First-principles data

With r2SCAN, we obtain for Sr3Hg2P4 (space group C2/m) (on the lattice of Sr3Zn2P4) a GH of 39.10 GPa, a Young's modulus E in the Hill approximation of 100.5 GPa, a VRH Poisson's ratio of 0.285, a polycrystalline longitudinal sound velocity of 4.526 km s⁻¹, a vt (polycrystal) of 2.483 km s⁻¹ and a ΘD (elastic) of 290.1 K.
With SCAN+rVV10, we obtain for Ni6InGaN (space group No. 119) a D(E) averaged from about 0.4 eV below to about 0.4 eV above EF of 0.594 states/eV per atom.
With GAM, we obtain for In3Al2N2P3 (space group No. 160) (-3% (0001) biaxial strain) a mean atomic volume of 19 Å3/atom.
With PET-MAD-S 1.6 (machine-learned potential), we obtain for Tl2ZnF4 (space group No. 139) (+2% (001) biaxial strain) a mean atomic volume of 17 Å3/atom.
Calculations on ScGe2 (space group Cmcm) (-1.6% biaxial strain in the (001) plane) with HISS yield a theoretical energy gap of 0.0 eV. In the lab, unstrained ScGe2 (Cmcm) shows a band gap of 0 eV (a metal, no gap).
With PBEsol, we obtain for FePt5 (space group No. 123) (ferromagnetic alignment) a mean atomic volume of 14 Å3/atom.
With PBEsol, we obtain for zinc-blende MgSe (space group F-43m) (+2.25% shear strain between [001] and [110]) a theoretical lowest direct band-gap energy E_dir of 2.450 eV. Experimentally, unstrained MgSe (zinc blende, F-43m) has a band gap of 4.05 eV (300 K).
With r2SCAN, we obtain for LiYbMn2P2 (space group No. 164) (remark: not the ground state; doubtful) a density of 7.112 g cm⁻³, a mean distance to the closest neighbouring atom of 2.363 Å, an a of 3.849 Å, a cell length c of 6.404 Å and a mean distance between the manganese site and the 7 closest atoms of 2.315 Å.
Calculations on Fe5Pb (space group No. 123) with LDA yield a theoretical energy gap of 0.0 eV.
Calculations on KMg4Sb3 (space group No. 166) with MS2 yield an electron effective mass m* of 0.30 m₀.
With rMS-RPBEl, we obtain for Hf4Pt3Au (space group No. 6) a mean atomic volume of 19 Å3/atom.
Calculations on AgYF4 (space group No. 123) (keeping the AgSbF4 lattice) with HSE06 yield a photon energy at which the absorption coefficient reaches 10 μm⁻¹ of 7.614 eV, a 589 nm reflectivity of 4.024 %, an optical constant n at 589 nm of 1.502, an extinction coefficient k at 589 nm of 0.000, an optical constant n at 193 nm of 1.648 and an extinction coefficient k at 193 nm of 0.024.
With r2SCAN+D3(BJ)-ATM, we obtain for C4H9Cl2F3O3PTeSb (space group P21/c) a theoretical energy gap of 2.8 eV.
With PBEsol+SOC, we obtain for NaTbO2 (space group No. 166) a largest local spin magnetic moment μ_spin of 5.737 μB and a max. abs. orbital moment on a single atom of 1.203 μB.
Calculations on ordered PbSe0.8Te0.2 (space group No. 160) with GW (G0W0 from r2SCAN) yield a theoretical energy gap of 1.5 eV.
Calculations on AgBiTe2 (space group No. 122) with PBEsol (remark: doubtful) yield an electron effective mass m* of 0.62 m₀.